Simulation summary

r2SCAN meta-GGA run on CsTmS2 (cesium thulium sulfide) (R-3m), +2% biaxial strain in the (0001) plane, other dimensions held finished: total magnetic moment per atom = 0.50 μB/atom
HSE12s run on MgLa2CrO6 (magnesium lanthanum chromium oxide) (R-3), +1.6% biaxial strain in the (0001) plane finished: total magnetic moment per atom = 0.20 μB/atom
GGA-PBEsol run on Ba3Fe2CuO8 (barium iron copper oxide) (Pmmm) finished: total magnetic moment per atom = 0.53 μB/atom
optB88-vdW run on intermetallic Mn3Fe3Pt2Ni2 (P4mm), at 6 GPa finished: total magnetic moment per atom = 1.74 μB/atom
r2SCAN meta-GGA run on FePt3Mg2 (P4/mmm) finished: total magnetic moment per atom = 0.65 μB/atom
GGA-PBEsol run on LaMn7O12 (lanthanum manganese oxide) (Im-3) finished: total magnetic moment per atom = 1.37 μB/atom [observed: LaMn7O12 (C2/m): net moment 0.2 μB/atom (a remanent moment, at a low temperature, by magnetisation measurements, on a polycrystal)]
r2SCAN meta-GGA run on SrCoInF7 (C2/c) finished: total magnetic moment per atom = 0.00 μB/atom
revTPSS run on La2Rh4FeSb3 (P-4m2), on the lattice of La2Rh4FeAs3 finished: total magnetic moment per atom = 0.31 μB/atom
r2SCAN+D3(BJ) run on V2ReS4Se2 (P3m1), on the lattice of Ta2ReS4Se2 finished: total magnetic moment per atom = 0.32 μB/atom
DFT-LDA run on Mn2NiZnC (manganese nickel zinc carbide) (P4/mmm), spins 120° spiral finished: total magnetic moment per atom = 0.00 μB/atom
HSE06 hybrid DFT run on Fe8Pt6CoPd (P-1), at 20 GPa finished: total magnetic moment per atom = 1.93 μB/atom
optB86b-vdW run on Rb2MnI6 (rubidium manganese iodide) (Fm-3m), on the lattice of K2MnI6 finished: total magnetic moment per atom = 0.35 μB/atom
optB88-vdW run on BiFe2F9 (P321), on the lattice of BiCo2F9 finished: total magnetic moment per atom = 0.83 μB/atom
PBEsol+SOC run on NaAc2FeO6 (sodium actinium iron oxide) (Fm-3m) (remark: not the ground state) finished: total magnetic moment per atom = 0.30 μB/atom
r2SCAN meta-GGA run on BaVMnP2 (barium vanadium manganese phosphide) (I-4m2), -0.75% biaxial strain in the (001) plane (remark: doubtful) finished: total magnetic moment per atom = 0.34 μB/atom
r2SCAN meta-GGA run on intermetallic Pd3NiAu2 (P4/mmm), spins alternating (110) planes finished: total magnetic moment per atom = 0.00 μB/atom
GGA-PBEsol run on intermetallic ScMnPt2 (P4/mmm), -2.4% biaxial strain in the (001) plane finished: total magnetic moment per atom = 0.96 μB/atom
r2SCAN meta-GGA run on intermetallic Co7Ag (Fm-3m) finished: total magnetic moment per atom = 1.65 μB/atom
PBEsol+U run on Ag2NiO2Se2Sr2 (I4/mmm) finished: total magnetic moment per atom = 0.22 μB/atom
GGA-PBEsol run on intermetallic ScPd2Ni (P4/mmm), spins alternating (110) planes finished: total magnetic moment per atom = 0.00 μB/atom
HSE06+D3(BJ) run on C12H12F4CuN2 (P-1) finished: total magnetic moment per atom = 0.03 μB/atom
SCAN+rVV10 run on MoMnCrO6 (molybdenum manganese chromium oxide) (P312) (remark: not the ground state) finished: total magnetic moment per atom = 0.78 μB/atom
PBEsol+SOC run on AlFeNi2C (aluminum iron nickel carbide) (P4/mmm) finished: total magnetic moment per atom = 0.21 μB/atom
r2SCAN meta-GGA run on intermetallic Ir2Co3Ag (P3m1) finished: total magnetic moment per atom = 1.16 μB/atom
r2SCAN+SOC run on Nb2VC (niobium vanadium carbide) (P63/mmc) finished: total magnetic moment per atom = 0.51 μB/atom
AK13 run on FeO6Sb2Sr (R3), on the lattice of CaFeSb2O6 finished: total magnetic moment per atom = 0.40 μB/atom
DFT-LDA run on CaVI4 (calcium vanadium iodide) (P2/m) finished: total magnetic moment per atom = 0.50 μB/atom
SOGGA run on intermetallic Mn4CoNi15 (P4/mmm) finished: total magnetic moment per atom = 1.13 μB/atom
HISS run on intermetallic Mg3HfTi2Ag6 (Cmmm) finished: total magnetic moment per atom = 0.27 μB/atom
MS0 run on intermetallic FeCo5Li2 (I4/mmm) finished: total magnetic moment per atom = 1.36 μB/atom
r2SCAN meta-GGA run on intermetallic Zn2Ni12CuAg (Cmmm) finished: total magnetic moment per atom = 0.40 μB/atom
HSE06 hybrid DFT run on HgPbMn2Te4 (C2/m), on the lattice of HgPbZn2Te4 finished: total magnetic moment per atom = 1.22 μB/atom